DFT results

crystal, space group, case, theory, remark, result, experiment
Cl1 K1 Mo1 O5 P1, P4/nmm, "(100) slab, film thickness 9.7 Å", rMS-RPBEl, -, theoretical bandgap energy 1.0 eV, -
C1 N2 Nb1 Zr2, I4/mmm, -, PET-OMAD-S (machine-learned potential), -, Hill shear modulus 155.2 GPa; VRH-averaged elastic modulus E 380.8 GPa; elastic stiffness coefficient c11 460.1 GPa; elastic stiffness coefficient c12 202.7 GPa; elastic stiffness coefficient c13 81.39 GPa; elastic stiffness coefficient c33 455.5 GPa, -
Pt1 Sc1 Y1, P-62m, "(10-10) slab, film thickness 12.2 Å", HSE, -, work function Φ 2.8 eV, -
quaternary Heusler CrFeCoGe, F-43m, "(110) surface, 8.0 Å film", GGA-PBEsol, doubtful, work function Φ 4.7 eV, -
Hf4 Rh2 Ti3 Zr3, R-3m, -, r²SCAN, -, density of states N(E) averaged over approximately E_F ± 0.4 eV 1.108 states/eV per atom, -
Cd2 O7 Ta2, C2/m, -, SevenNet-l3i5 (machine-learned potential), -, cell volume per atom 16 A^3/atom, Cd2 O7 Ta2 (Fd-3m): volume = 12.71 Å³/atom (diffraction)
Ag1 Al5 Ti1 W2, Fmm2, -, GGA-PBEsol, -, cell volume per atom 15 A^3/atom, -
F2 Mn1 S6, C2/m, -, PBEsol+SOC, not the ground state; doubtful, harmonic mean of the directional hole effective masses 2.761 m0, -
In2 La3 Zn1, P-3m1, "(10-10) slab, film thickness 9.4 Å", GGA-PBEsol, -, density of states N(E) averaged over approximately E_F ± 0.2 eV 0.959 states/eV per atom, -
Au1 Bi2 In6, P2/m, "(110) slab, film thickness 7.6 Å", r²SCAN, -, γ_surf 0.3 J m⁻², -
D024 ZrPt3, -, "Ta atom occupying a Zr lattice site (site 2 of 2), 1 of 8 replaced", HSE, -, density of states N(E) averaged over approximately E_F ± 0.4 eV 0.158 states/eV per atom, -
3R β-CuCNS, -, "Ni atom occupying a Cu lattice site, 1 of 8 replaced", r²SCAN, -, substitutional energy 0.5 eV, -
Si3C, P-3m1, -, r²SCAN, -, unit-cell edge length a 3.406 angstrom; unit cell dimension c 11.72 angstrom, -
Ba3 In1 O1, Pm-3m, "N atom occupying an O lattice site, 12.5% N doping", HSE, -, density of states N(E) averaged over approximately E_F ± 0.4 eV 0.720 states/eV per atom, -
Cu2 Se3 Te1, Cc, "(010) slab, film thickness 17.1 Å", WC, doubtful: it includes the strain energy of another functional's geometry, γ_surf 0.3 J m⁻², -
Cu1 In1 Mg2 Se4, Cm, -, GGA-PBEsol, -, theoretical E_gap (HOMO-LUMO) 0.000 eV, -
Fe1 Rh1 Ti4, P4/mmm, "(110) slab, film thickness 6.4 Å", r²SCAN, -, γ_surf 2.2 J m⁻², -
Al2 Pt8 Si1, P-1, "Cu atom occupying a Pt lattice site (10-fold site), 1 of 24 replaced", r²SCAN, -, unit-cell edge length a 3.977 angstrom; b 5.433 angstrom; unit cell dimension c 8.232 angstrom; average of the 10 shortest interatomic distances from the doping site 2.722 angstrom; change in average atomic volume -0.591 %, -
CsCl-type CoSi, Pm-3m, "Zn substituting for Co, 1 in 16", GGA-PBEsol, -, density of states N(E) averaged over approximately E_F ± 0.4 eV 0.730 states/eV per atom; spin polarization near E_F -19.52 %; total magnetic moment per cell 4.36 Bohr magnetons; maximum local spin moment 0.432 Bohr magnetons, -
Mn3IrSi, P213, -, r²SCAN, doubtful, cell volume per atom 14 A^3/atom, -
Ca4 Pb1 Te5, I4/mmm, "(110) slab, film thickness 9.5 Å", vdW-DF3-opt2, -, E_vac − E_VBM 4.7 eV, -
In1 Ru2 Ta1, P4/mmm, "Sn atom occupying an In lattice site, 1 of 8 replaced", HSE, doubtful: it includes the strain energy of another functional's geometry, substitutional energy 0.7 eV, -
Cd1 Hg1 S1 Se1, Pmn2_1, -, HISS, -, theoretical E_g (direct) 1.288 eV; harmonic mean of the directional hole effective masses 0.292 m0, -
MgNiO3, R-3, "(0001) surface, 13.5 Å film", DFT-LDA, -, theoretical E_g (direct) 0.926 eV, -
Be1 Cd1 Se2, Pna2_1, -, GGA-PBEsol, without LO-TO splitting, highest phonon wavenumber at q = 0 (without LO–TO splitting) 508 cm⁻¹, -
NbPtCu, P-6m2, "neutral Pt vacancy, 36-atom cell, from the pure elements", optPBE-vdW, doubtful: it includes the strain energy of another functional's geometry, E_f 1.5 eV, -
Sc2RuAl3, P63/mmc, "(10-10) surface, 13.7 Å film", r2SCAN+SOC, -, density of states N(E) averaged over approximately E_F ± 0.2 eV 0.685 states/eV per atom, -
cubic pyrochlore Ca2Ta2O7, -, "Pd atom occupying a Ca lattice site, 1 of 8 replaced", PET-OMat-S (machine-learned potential), -, substitutional energy 6.9 eV, -
Nb1 P1 Sc1, Pnma, "(010) slab, film thickness 5.3 Å", GGA-PBEsol, -, γ_surf 2.3 J m⁻², -
Ag1 Sc4 Zr1, P4/mmm, -, DFT-LDA, doubtful: it includes the strain energy of another functional's geometry, formation enthalpy -0.1 eV/atom, -
TiVO3, R3c, "neutral Ti vacancy, 40-atom cell, from the pure elements", r²SCAN, -, E_f 4.8 eV, -
Au1 K1 Se1, Cmcm, "(010) slab, film thickness 12.2 Å", SevenNet-l3i5 (machine-learned potential), -, γ_surf 0.1 J m⁻², -